First-principles data

With DFT-PBEsol, we obtain for beta′-RuTa a volume of 15.5 Å³ per atom. When it is measured, the volume is 15.37 Å³/atom (diffraction).

Calculations on TiSnSe4 (P3m1) (+2.25% uniaxial strain along [0001]) with DFT (LDA) yield a volume of 23.0 Å³ per atom.

With DFT-PBE, we obtain for CdInAlO4 (R3m) (at 1.5 GPa) a volume of 12.6 Å³ per atom.

Calculations on O₆Pb₂TiZr (Pmm2) with DFT-PBE yield a volume of 14.3 Å³ per atom.